Calculated properties

[PET-OMAD-S (machine-learned potential)] HfZr3N4 in Pm-3m: VRH shear modulus G = 141.2 GPa, polycrystalline Young's modulus (Hill) = 356.3 GPa, frequency of the highest optical mode at Γ in the computed cell = 513.9 1/cm, excess enthalpy over a mechanical mixture of Fm-3m HfN and Fm-3m ZrN = -0.652 meV atom⁻¹, Poisson's ratio (Voigt–Reuss–Hill average) = 0.261, longitudinal wave speed cL in a polycrystal = 6.954 km/s
[r2SCAN+rVV10] TaMoS4 in P-6m2 (remark: doubtful): density of states within about 0.4 eV of the Fermi energy = 0.314 states/eV per atom
[LDA] ScCu2InO4 in C2/m, (010) surface, 6.4 Å film: avg. NN distance rNN = 1.856 Å, slab thickness between the outermost nuclei = 4.825 Å, minimum nearest-neighbour distance = 1.791 Å
[PBE] PdSe2 in Pa-3, (001) surface, 12.5 Å film: WF = 4.93 eV; vs measured: PdSe2 (puckered pentagonal layered, Pbca): work function = 4.88 eV (film, 20 layers, Kelvin probe force microscopy)
[PBEsol] wurtzite InAs in P63mc, (10-10)-oriented surface, film thickness 3.7 Å: surface energy σ = 0.42 J m⁻²; vs measured: InAs (F-43m): surface energy = 0.43 J/m² (single crystal, (110) face, indentation)
[PBEsol] Fe3PtPdNi in Amm2: lattice parameter a = 3.685 Å, b-axis lattice constant = 3.695 Å, unit-cell edge length c = 11.01 Å
[vdW-DF-C09] Co6Pd in C2/m, (100)-oriented surface, film thickness 4.2 Å (remark: doubtful: it includes the strain energy of another functional's geometry): surface energy σ = 2.99 J m⁻²
[HSE06@PBE] ZnCl2 in I-42d, (110) surface, 7.8 Å film: calculated Eg^dir = 5.363 eV
[MACE-MPA-0 (machine-learned potential)] TiNiSi4 in R-3m, neutral nickel antisite on the silicon site (10-fold site), 24-atom cell, chemical potentials of the pure elements: E_f = -0.22 eV
[HSE06@PBE] 2H-SiC, (10-10)-oriented surface, 5.4-Å-thick slab passivated with hydrogen: calculated band gap Eg = 4.48 eV; vs measured: bulk SiC (2H, P63mc): band gap = 3.3 eV (298 K, indirect, approximate)
[PET-MAD-S 1.6 (machine-learned potential)] BiCl2F in P4/mmm (remark: doubtful: the cell and its end members may not have kept one structure): excess enthalpy over a mechanical mixture of Pm-3m BiF3 and Pm-3m BiCl3 = -9.199 meV atom⁻¹
[optB86b-vdW] CaCo2Ge2 in I4/mmm (remark: doubtful: it includes the strain energy of another functional's geometry): ΔHf = -0.51 eV per atom
[r2SCAN+D3(BJ)] Bi3SbSe3Te3 in Cm: hole effective mass (harmonic mean over directions) = 0.138 mₑ, excess enthalpy over a mechanical mixture of C2/m Sb4Se3Te3 and C2/m Bi4Se3Te3 = -1.260 meV atom⁻¹
[r2SCAN] HfZrTi2N4 in I-4m2: lattice parameter a = 4.423 Å, unit-cell edge length c = 8.806 Å
[PBEsol] BN, sheet: conduction band minimum below the vacuum level = 1.29 eV
[PBE+D3] CaCdCl4 in C2/m, sheet, 1 layer: energy of cleavage = 0.26 J m⁻²
[vdW-DF-cx] Al4Hf2C5 in C2/m, substitutional tantalum impurity at the hafnium site, 1 in every 6 substituted: density of states within about 0.4 eV of the Fermi energy = 0.145 states/eV per atom
[r2SCAN] Si2CGe in P-4m2, (100)-oriented surface, film thickness 12.2 Å: density of states within about 0.2 eV of the Fermi energy = 0.125 states/eV per atom
[LDA] ZrSnSe4 in P2/m, sheet, 1 monolayer: WF = 5.96 eV
[r2SCAN] Cd2SSe in P-4m2, substitutional iodine impurity at the sulfur site, 1 in every 8 substituted: lattice parameter a = 4.302 Å, unit-cell edge length c = 6.064 Å, mean dopant-site bond length (CN = 4) = 3.036 Å, atomic volume change ΔΩ/Ω0 = 3.680 %
[LDA] InGa2AlP4 in P-4m2, neutral In-on-Ga antisite, 32-atom cell, from the pure elements (remark: doubtful: it includes the strain energy of another functional's geometry): E_f = 0.40 eV
[PBE] V2CoNiSi2 in R3m, neutral Ni vacancy, 24-atom cell, from the pure elements (remark: doubtful: it includes the strain energy of another functional's geometry): E_f = 0.86 eV
[PBE] AlGa3N2P2 in P3m1, neutral phosphorus monovacancy (next to 3 Al and 1 Ga), biaxial ε∥ = +2.4% on (0001), 32 atoms/cell: density of states within about 0.4 eV of the Fermi energy = 0.095 states/eV per atom
[PBE0@PBE] vacancy-ordered double perovskite Rb2SnCl6 in Fm-3m, (111) surface, 11.7 Å film: conduction band minimum below the vacuum level = 3.45 eV